DFT results

8H-ZnS in P63mc, -3.6% biaxial strain in the (10-10) plane, other dimensions held | Stillinger-Weber (force field) (remark: without LO-TO splitting) | highest Γ-point phonon frequency 572 cm^-1 [experimental value: unstrained ZnS (F-43m): highest zone-centre phonon 276.9 cm⁻¹ (inelastic neutron scattering at room temperature)]
Cd1 Mg1 Nb2 S7 in C2 | r2SCAN+rVV10 (remark: doubtful: it includes the strain energy of another functional's geometry) | formation energy per atom -0.94 eV/atom